Simulation summary

crystal, space group, theory, E_form [eV per atom], experiment
LaAu3O6, "R-3m, rhombohedral", r2SCAN+rVV10, -1.03, -
Cs2Li3InO4, Ibam, r2SCAN, -1.74, -
Rb3B2C6, "R-3m, rhombohedral", r2SCAN+rVV10, -0.06, -
NaRa3SbO6, "Cmcm, orthorhombic", r2SCAN, -2.31, -
IrSi2, "P4/mmm, tetragonal", r2SCAN, -0.15, -
TlSnF3, R-3, optB86b-vdW, -2.09, -
ThN2H2, "P21/c, monoclinic", r2SCAN+rVV10, -1.07, -
ScNbO4, I-4, r2SCAN, -3.32, -
CaCuBi, "P63/mmc, hexagonal", r2SCAN+rVV10, -0.57, -
Ni3OsIr2Pt2, P4/mmm, r2SCAN, -0.05, -
anhydrite (calcium sulphate), "Cmcm, orthorhombic", r2SCAN, -2.39, formation enthalpy = -1434 kJ/mol (high-temperature oxide melt solution calorimetry)
ZnSnF4, C2/c, r2SCAN, -2.44, -
EuPdCd, "Pnma, orthorhombic", r2SCAN, -0.65, -
HfNF, "Fddd, orthorhombic", r2SCAN, -2.81, -
CsCl-type LaMg, -, r2SCAN, -0.12, "formation enthalpy = -4.3 kcal/mol, or -0.0932 eV/atom (298 K)"
Cu2RhSn, "F-43m, cubic", r2SCAN, -0.12, -
YPtSb, F-43m, r2SCAN, -1.36, -
CaY2CF4, "R-3m, rhombohedral", r2SCAN, -3.27, -
sulvanite-type Cu3TaS4, P-43m, r2SCAN+rVV10, -0.69, -
Ba8Ge8H3, "Pm, monoclinic", r2SCAN+rVV10, -0.69, -
ZnIn2Se4, I-4, r2SCAN, -0.76, -
α-ThSi2-type calcium disilicide, -, r2SCAN, -0.41, "CaSi2 (C12, R-3m): formation enthalpy = -151 kJ/mol (298 K)"
rocksalt hafnium mononitride, -, r2SCAN, -1.88, formation enthalpy = -369.3 kJ/mol (298 K)
Ag3Te2S, "Cmcm, orthorhombic", r2SCAN+rVV10, -0.02, -